| Crystal | Symmetry | System | Theory | Remark | V/N [Å³/atom] | experiment |
|---|---|---|---|---|---|---|
| Cd2SnSiAs4 | I-4 | - | BEEF-vdW | - | 27.6 | - |
| CuAuSr2 | Amm2 | - | r2SCAN | - | 28.8 | - |
| Mo2N | R-3m | - | LDA | - | 11.6 | Mo2N (I41/amd): volume = 11.76 Å³/atom (diffraction) |
| CuPdLa2Ge2 | P-6m2 | +2.4% [1-100] uniaxial strain | SevenNet-0 (machine-learned potential) | - | 22.7 | - |
| Zn3PI3 | Pm | -2.4% [100] uniaxial strain | LDA | - | 27.7 | - |
| SnAg3 | I4/mmm | - | r2SCAN | - | 18.9 | SnAg3 (Pmmn): volume = 18.49 Å³/atom (diffraction) |
| NaSe | C2/m | - | vdW-DF-cx | - | 25.0 | - |
| KCoO2 | P4/nmm | -2% biaxial strain in the (001) plane | B3LYP | not the ground state | 14.6 | unstrained KCoO2 (P4/nmm): volume = 14.36 Å³/atom (diffraction) |